C2H10CrN2O4 (P212121): theory against experiment

### Volume
| source | value | notes |
|---|---|---|
| r2SCAN+U+rVV10 | 8.81 Å³/atom | calculated |
| lab | 9.29 Å³/atom | 293 K, diffraction |